[vdW-DF3-opt2] LaVGeN (P4/nmm, tetragonal): volume = 16.7 Å3/atom
[MACE-MPA-0 (machine-learned potential)] In6GaBi (P4/mmm, tetragonal): volume = 27.1 Å3/atom
[PBEsol] NbCrPt14 (P-1, triclinic): volume = 15.0 Å3/atom
[rev-vdW-DF2] ScSb3Se4Te2 (Cm): volume = 28.6 Å3/atom
[rVV10] C7H10O5 (P21, monoclinic), at 0.5 GPa: volume = 8.4 Å3/atom [experiment: C7H10O5 (P21) at ambient pressure: volume 9.03 Å³/atom (100 K, diffraction)]
[HSEsol] CrMnAs2 (Pmn21, orthorhombic), +0.5% biaxial strain parallel to (100) (remark: doubtful: it relaxed to a cell whose proportions differ from the given one's by over 8%): volume = 17.2 Å3/atom
[PBEsol] ilmenite-type ZnSiO3 (R-3): volume = 9.0 Å3/atom [experiment: ZnSiO3 (C2/c): volume 11.05 Å³/atom (diffraction)]
[PBEsol] α-PbO2-type germanium oxide (Pbcn, orthorhombic), -1% biaxial strain parallel to (010): volume = 9.1 Å3/atom [experiment: unstrained GeO2 (P42/mnm): volume 9.23 Å³/atom (diffraction)]